Simulation summary

Crystal  Space group  Functional  Result  experiment
EuTiCr3As5  P6_3/mmc  r2SCAN  maximum local magnetic moment 6.70 μ_B; J_s 0.00 T; abs((N_↑ − N_↓)/(N_↑ + N_↓)) at E_F 0.00 %; ferromagnetic stabilization energy relative to the lowest competing magnetic order -71 meV per magnetic atom  -
Mn3AlC  Pm-3m  r2SCAN  maximum local magnetic moment 2.96 μ_B; J_s 0.00 T; abs((N_↑ − N_↓)/(N_↑ + N_↓)) at E_F 0.00 %; ferromagnetic stabilization energy relative to the lowest competing magnetic order -16 meV per magnetic atom  ordered moment 1.25 μB (perovskite type, for Mn), net moment 0.72 μB/atom (extrapolated to 0 K, from the saturation magnetisation, on an induction-melted alloy)
MnFe2F8  Cmmm  HSE06  maximum local magnetic moment 4.10 μ_B; J_s 0.00 T; ferromagnetic stabilization energy relative to the lowest competing magnetic order -96 meV per magnetic atom  -
Co2ClF3  C2/m  r²SCAN+U+rVV10  maximum local magnetic moment 2.63 μ_B; J_s 0.00 T; ferromagnetic stabilization energy relative to the lowest competing magnetic order -7 meV per magnetic atom  -
Fe2Ga3Al5  P2_1  r2SCAN  maximum local magnetic moment 0.96 μ_B; J_s 0.01 T; abs((N_↑ − N_↓)/(N_↑ + N_↓)) at E_F 6 %  -
Ni2FeSe3  Pmmn  r²SCAN+rVV10  maximum local magnetic moment 3.00 μ_B; J_s 0.00 T; abs((N_↑ − N_↓)/(N_↑ + N_↓)) at E_F 0.00 %; ferromagnetic stabilization energy relative to the lowest competing magnetic order -49 meV per magnetic atom  -
C1b MnNiSb  -  r2SCAN  maximum local magnetic moment 3.88 μ_B; J_s 0.93 T; abs((N_↑ − N_↓)/(N_↑ + N_↓)) at E_F 56 %; ferromagnetic stabilization energy relative to the lowest competing magnetic order 162.5 meV per magnetic atom  ordered moment 3.85 μB (for Mn, XMCD sum rules), saturation magnetisation 0.84 T (cubic, 298 K)
Ca5CAs2  P2_1/c  r²SCAN+rVV10  maximum local magnetic moment 0.11 μ_B  -